First-principles data

crystal	space group	case	theory	calculated band gap Eg [eV]	experimental value
rock-salt BaSe	Fm-3m	-	r2SCAN	2.40	band gap 3.7 eV
Zn2SnGeN4	Pc	-	SCAN	1.10	-
vacancy-ordered double perovskite SnCs2Cl6(110) slab	-	thickness t = 14.6 Å	HSE06@PBE	4.04	bulk SnCs2Cl6 (Fm-3m): optical gap 4.89 eV (powder, diffuse reflectance)
AlGa4As5(010) slab	Cm, #8	thickness t = 6.1 Å	HSE06@PBE	0.92	Al0.2Ga0.8As (alloy, F-43m): band gap 1.7 eV (film, host layers of quantum well solar cell)
Sb2Se3	Pnma, #62	-	LDA	0.67	band gap 1.2 eV (orthorhombic)
Pt2SSe3(010) slab	Cm, #8	thickness t = 7.4 Å	revPBE	0.00	-
Al2InScO6	R3, #146	-	HSEsol	4.95	-
Nb2ZrHfO8	P422, #89	-	revTPSS	0.00	-
LaSb	-	(001)-oriented film, roughly 13 Å in thickness, outermost La sites occupied by Lu	PBE	0.00	-
Al3NiRu(110) slab	I4mm, #107	thickness t = 4.4 Å	r2SCAN	0.00	-
HfTi2C3	P-3m1	(10-10) surface, 10.9 Å film	PBE	0.00	-
Cs4SnGeICl11	Cm	-	r2SCAN	2.06	-
InHg(11-20) slab	R-3m, #166	thickness t = 11.1 Å	PBE+D3	0.00	bulk InHg (R-3m): band gap 0 eV (a metal, no gap)
Ge2N2O(110) slab	Imm2, #44	thickness t = 8.8 Å	HSE06	2.97	-
MgCa3O4	Pm-3m, #221	-	HSE06	4.84	-
GaIn2Sb2As(010) slab	Cm, #8	thickness t = 9.0 Å	PBE	0.80	-
Sn3S2Se4	R3, #146	two-dimensional crystal, N = 2 layers	HSE06@PBE	1.53	-
BiCu(11-20) slab	P63/mmc, #194	thickness t = 8.7 Å	PBEsol	0.00	bulk BiCu (NiAs type, P63/mmc): band gap 0 eV (a metal, no gap)
Ta3ZrSi2Ge2	Fmmm, #69	-	PBE	0.00	-
WMoSe4	C2/m	-	PBE+D3(BJ)	0.80	Mo0.5W0.5Se2 (monolayer, P63/mmc): optical gap 1.65 eV (monolayer, 12 K, photoluminescence)
cubic SrF2(111) slab	Fm-3m, #225	thickness t = 9.9 Å	LDA	6.33	-
SnPtSe4	C2/m	sheet, 2 layers	PBE	0.55	-
BeZn3S3Te	R3m	-	MS2	0.75	-
thortveitite-type In2Ge2O7	C2/m	(110) surface, 16.0 Å film	HSE06@PBE	3.18	bulk In2Ge2O7 (C2/m): band gap 4.43 eV